First-principles data

Formula & Space group & Case & expt. & Method & Theoretical band-gap energy [eV] \\
\hline
RbBaAs & P63/mmc & - & - & evGW@r²SCAN & 1.56 \\
Na2PbGeTeSe3 & Cm & - & - & HSE06 & 2.00 \\
orthorhombic perovskite YInO3 & - & under 3 GPa pressure & YInO3 (P63cm) at ambient pressure: band gap = 3.8 eV (powder, diffuse reflectance edge) & HSE06 & 4.44 \\
TiTa2Mo & F-43m & - & - & rSCAN & 0.00 \\
Ag2ZnSnS4 & I-42m & +1% biaxial strain in the (001) plane & - & r²SCAN+rVV10 & 0.62 \\
KLiO & Cmce & +2.25% shear strain between [100] and [010] & - & evGW0@r²SCAN & 5.06 \\
HfSe2Br2 & C2/m & - & - & evGW0@r²SCAN & 2.67 \\
BiSb3 & R-3m & - & - & HISS & 0.00 \\